With DFT-PBE, we obtain for eta-AuSn4 (Ccce, no. 68) (biaxially strained by -3.6% in the (100) plane) a lattice constant a of 6.960 Å, a unit cell dimension b of 11.55 Å, a unit-cell edge length c of 6.328 Å, a density of 8.768 g/cm3, an average nearest-neighbor distance ⟨dNN⟩ of 2.862 Å and a minimum distance from Sn to its nearest neighbors of 2.862 Å. Experimentally, AuSn4 (Ccce) has a = 6.547, b = 11.757, c = 6.496 Å (X-ray diffraction, on the paper's own axes). Experimentally, unstrained AuSn4 (η, PtSn4 type, Aea2) has a density of 9.2 g/cm³.
With DFT-PBE, we obtain for Mg5 S3 Te2 (I-4m2, no. 119) an orientationally averaged effective hole mass (harmonic average) of 0.723 m0.
Calculations on C1 Li1 N1 S1 (P63mc, no. 186) with PET-MAD-S 1.6 (machine-learned potential) yield a Hill-averaged shear modulus GH of 5.40 GPa, an isotropic Young's modulus in the Voigt–Reuss–Hill (VRH) scheme of 14.66 GPa, a C11 of 17.94 GPa, a C12 of 10.62 GPa, a C13 of 12.31 GPa and a C33 of 72.60 GPa.
Calculations on Ba1 O3 Zr1 (I4/mcm, no. 140) with DFT-PBEsol yield an average volume per atom of 14.7 Å³/atom. As measured, Ba1 O3 Zr1 (Pm-3m) has a volume of 14.73 Å³/atom (diffraction).
With r²SCAN+SOC, we obtain for As1 Bi1 Ga1 In1 (R3m, no. 160) (remark: without LO-TO splitting) an ω_max(Γ) of 231 cm-1.
Calculations on Ni3 Pt1 Si4 (Pmc21, no. 26) (-1% axial strain in the [100] direction) with DFT-PBE yield a N(E) within ~0.4 eV of EF of 0.282 states/eV per atom and an applied uniaxial stress (σ > 0 for tension) of -1.347 GPa.
Calculations on Ge2SbScSe5 (P3m1) with rev-vdW-DF2 (remark: doubtful) yield a conduction-band effective mass of 0.57 m0.
Calculations on Bi2 Cl8 S2 Zn3 (C2/m, no. 12) with PET-OMAD-S+D3(BJ) (machine-learned potential) (remark: without LO-TO splitting) yield an ω_max(Γ) of 405 cm-1.